According to r2SCAN+U, Ba3MnNbO7 (space group I4mm) has a volume of 15 Å³ per atom.
According to r²SCAN, TaReSi (space group P-62m) has a magnetization M of 0.0 μ_B/atom.
As measured, PbHfO3 (perovskite, Pbam) has a band gap of 3.4 eV (optical measurement). At the HSE06 level, PbHfO3 (space group R3m) shows a calculated Eg^dir of 4.10 eV.
According to r2SCAN0, TlCdZrF7 (space group Cmcm) has a magnetization M of 0.0 μ_B/atom.
According to HSE06, YCuSe2 (space group P21/c) has a calculated Eg^dir of 1.79 eV.
According to HSE06, Li2CuP (space group Cmcm) has a formation energy per atom of -0.6 eV atom⁻¹.
At the PBEsol level, ThPt5Sn (space group R-3m) shows a theoretical density of 17.28 g/cm^3 and a total density of states (TDOS) at EF of 0.44 per eV per atom.
At the DD-r2SCANH with spin-orbit coupling level, Rb8(O2)Br6 (space group I4/mmm) shows an excess of the smallest direct bandgap over the fundamental bandgap at the DD-r2SCANH level of 0.02 eV.
According to PBE, MgRuSn4 (space group I4/mcm) has a G-modulus of 49 GPa and an elastic modulus of 121 GPa.
At the PBE level, Ti3V2Si3 (space group P63/mcm) shows a volume of 14 Å³ per atom.
According to r²SCAN, Cr6GaGe (space group Pm-3) has a bulk elastic modulus of 84 GPa.
Measurements on TiAl3 (I4/mmm) find a bulk modulus of 97 GPa (ultrasonic pulse echo). At the PBE level, D022 TiAl3 shows a bulk elastic modulus of 106 GPa.
According to r²SCAN, CrTiF5 (space group C2/c) has a theoretical density of 3.35 g/cm^3, a ΔE vs. competing phases of 34 meV/atom and a cohesive energy of 5.03 eV atom⁻¹.
At the HSE06 level, KTaS3 (space group Cc) shows a magnetization M of 0.0 μ_B/atom.
According to PBE, Lu3O3(BO3) (space group P21/m) has a magnetization M of 0.0 μ_B/atom.
At the r²SCAN level, VW3C3 (space group P63mc) (spin-restricted) shows a theoretical density of 13.95 g/cm^3, a cohesive energy of 7.49 eV atom⁻¹ and a total density of states (TDOS) at EF of 0.31 per eV per atom.